At the WC level, In₄SiGe₃O₁₄ in R3̄m, rhombohedral (remark: doubtful: it includes the strain energy of another functional's geometry) shows a formation energy of -1.9 eV/atom.

At the LDA level, MnNi₇ in Fm3̄m, cubic (remark: doubtful: it includes the strain energy of another functional's geometry) shows a formation energy of 0.0 eV/atom.

At the SOGGA11 level, Ru₂PtCuAl₂ in C2, monoclinic shows a formation energy of -0.4 eV/atom.

According to LDA, ZnV₂O₆ in Amm2, orthorhombic (remark: doubtful: it includes the strain energy of another functional's geometry) has a formation energy of -2.3 eV/atom.

At the BLYP level, CaGaAlS₄ in P4/nbm, tetragonal shows a formation energy of -1.3 eV/atom.

At the HSE06 level, LaNaOSe in P4/nmm (remark: doubtful: it includes the strain energy of another functional's geometry) shows a formation energy of -2.4 eV/atom.

At the LDA level, Cu₂FeBr₄ in I4̄2m, tetragonal shows a formation energy of -0.6 eV/atom.

According to r2SCAN, ordered Mg₀.₇₅Cd₀.₂₅O in P4̄3m, cubic has a formation energy of -2.4 eV/atom.

At the MACE-MPA-0+D3(BJ) (machine-learned potential) level, NaAg3ZrSe4 in P-43m shows a formation energy of -0.6 eV/atom.

At the r2SCAN+rVV10 level, AuNiTe2 in R-3m shows a formation energy of -0.1 eV/atom.

At the PBEsol level, MgCd2Hg2Se5 in Imm2 shows a formation energy of -0.5 eV/atom.

At the r2SCAN level, AgAuPbO₂ in C2/c, monoclinic shows a formation energy of -0.6 eV/atom.

At the HSE06 level, MnCoRuSn in Pmmm (remark: doubtful) shows a formation energy of -0.2 eV/atom.

According to LDA, YGa in Cmcm has a formation energy of -0.7 eV/atom. In the lab, it shows a formation enthalpy of -140 kJ/mol (powder, high-temperature direct synthesis calorimetry).

According to TM, NiCu₂Zn in P4/mmm, tetragonal (remark: doubtful: it includes the strain energy of another functional's geometry) has a formation energy of -0.1 eV/atom.

At the r2SCAN+D3(BJ)-ATM level, ScHfPtPd in F4̄3m, cubic shows a formation energy of -1.0 eV/atom.

According to r2SCAN, In7Sb2 in P-31m has a formation energy of 0.1 eV/atom.

At the rSCAN level, CsNaSn₂Cl₆ in R3, rhombohedral (remark: doubtful: it includes the strain energy of another functional's geometry) shows a formation energy of -1.5 eV/atom.

At the PET-OMat-S (machine-learned potential) level, SrNi2In3 in P6/mmm shows a formation energy of -0.2 eV/atom.

According to r2SCAN+D4, MgCd4S5 in I-4m2 (remark: doubtful: it includes the strain energy of another functional's geometry) has a formation energy of -1.0 eV/atom.

At the r2SCAN+SOC level, WRh₂Cu in I4/mmm, tetragonal shows a formation energy of -0.2 eV/atom.

According to PBEsol, Al₄Se₃S₂ in C2/m, monoclinic has a formation energy of -0.8 eV/atom.

At the LDA level, Mg₂ZnCdO₄ in I4̄, tetragonal shows a formation energy of -2.2 eV/atom.

According to HSE06, LiNaO in P4/nmm, tetragonal has a formation energy of -1.3 eV/atom.